C$_4$H$_7$CuNO$_5$ (space group No. 14)
functional: r2SCAN+rVV10
volume: 9.0 Å³ per atom
experiment: volume 9.64 Å³/atom (223 K, diffraction)

PbUF7 (space group P-1)
functional: r2SCAN+rVV10
other spins edge below the valence band top: 1.66 eV
other spins edge above the conduction band bottom: 0.05 eV

YNi$_2$Al$_2$ (space group No. 129)
functional: r2SCAN
plasma frequency: 4.72 eV
rms Fermi velocity: 4.31 ×10⁵ m/s
resistivity times mean free path: 10.1 ×10⁻¹⁶ Ω m²
lowest plasma frequency: 3.37 eV
highest plasma frequency: 5.26 eV
resistivity times mean free path along best axis: 7.93 ×10⁻¹⁶ Ω m²

LaPd2F11 (space group I4/mcm)
functional: r2SCAN
electron mass (in the ab plane): 2.2 m_e
electron mass (along c): 1.8 m_e

C10H10O4 (space group P-1)
functional: r2SCAN+rVV10
energy above hull: 276 meV/atom
cohesive energy: 4.95 eV/atom
density: 1.58 g/cm³

Rb$_2$Ba(CO$_3$)$_2$ (space group No. 166)
functional: r2SCAN
distance to the next valence band: 0.00 eV

LaRuPtGe$_2$ (space group No. 129)
functional: r2SCAN
mean Bader basin volume (La): 20.8 Å³
mean Bader basin volume (Ru): 19.3 Å³
mean Bader basin volume (Pt): 23.6 Å³
mean Bader basin volume (Ge): 15.7 Å³

SrAu$_5$ (space group No. 155)
functional: r2SCAN
states at the Fermi level per eV per atom of its element (Sr 4d): 0.35
states at the Fermi level per eV per atom of its element (Au 5d): 0.064